Crystal	Symmetry	System	Functional	Computed band gap [eV]	experimental value
HfO2	P42/nmc	-	GW (G₀W₀@LDA)	6.5	HfO2 (P21/c): band gap 5.9 eV
monoclinic ordered Si0.5Ge0.5	Cm, no. 8	-	GW (G₀W₀@PBEsol)	0.9	Si0.5Ge0.5 (alloy, amorphous): optical gap 1.43 eV (film, hydrogenated a-Si,Ge:H, about 50 at.% Ge, magnetron sputtered, Tauc plot)
orthorhombic WPO5	Pnma, no. 62	biaxially strained by +0.5% in the (001) plane	GGA-PBEsol	0.0	-
cubic TiMo6Al	Pm-3, no. 200	+1.5% strain applied along the [111] axis	RPBE	0.0	-
hexagonal Cu6ZnGe	P-6m2, no. 187	-	GGA-PBEsol	0.0	-
cubic GeC	F-43m, no. 216	in the SiC lattice	HSE	2.6	-
ordered GeS0.75Se0.25	-	free-standing 2D crystal	LDA	1.1	-
orthorhombic ordered Zr0.75Hf0.25O2	Pmm2, no. 25	+2% strain applied along the [001] axis	HSE06@PBE	6.2	-